DFT results

Formula & Symmetry & Method & Volume [Å³ per atom] & experiment \\
\hline
Al3CaSi & I4mm & DFT-r2SCAN & 20.0 & - \\
Y8C3OSe3 & R-3m & DFT-r2SCAN & 20.6 & - \\
ZnNi2Th & R-3m & DFT-r2SCAN & 17.1 & - \\
LaTiTa3O11 & C2 & DFT-r2SCAN & 12.9 & - \\
HgSe & P63/m & r2SCAN+rVV10 & 34.6 & HgSe (F-43m): volume = 28.15 Å³/atom (diffraction) \\
Rh5BaSb2 & Immm & DFT-r2SCAN & 19.4 & - \\
BaLa2Rh9 & R-3m & DFT-r2SCAN & 18.4 & - \\
AuFe2Y6 & Immm & DFT-r2SCAN & 25.3 & - \\
Re3UCs2O12 & R-3m & r2SCAN+U & 15.8 & - \\
WNi2ZnO6 & R3 & r2SCAN+U & 10.6 & - \\
Au2Pd6Ni & Fmmm & DFT-r2SCAN & 15.2 & - \\
Al2CuSc & Cmcm & DFT-r2SCAN & 16.3 & - \\